Simulation summary

BaAuSb (P63/mmc), wavelength: 633, thickness: 10 by r²SCAN => planar-surface αs 58 %, visible light transmittance of a 10 nm thick film 24 %, width of the photon-energy range with indefinite permittivity 0.00 eV
LiSn (P2/m) by PBEsol, at 300 K with vibrations => vibrationally corrected PBEsol equilibrium volume at room temperature 20.53 Å³ per atom [measured: volume 20.53 Å³/atom (diffraction)]
XeIBr (P21/c) by r²SCAN+rVV10, from the elastic constants => longitudinal sound velocity vl (polycrystalline average) 1.72 km/s, S-wave velocity VS of the polycrystalline aggregate 0.93 km/s, ΘD (elastic) 81 K
4H-tin diselenide by HSE06 => calculated minimum direct band gap 1.38 eV [measured: SnSe2 (CdI2 type, P-3m1): smallest direct gap 1.62 eV (single crystal, 300 K, forbidden direct transitions, optical absorption edge)]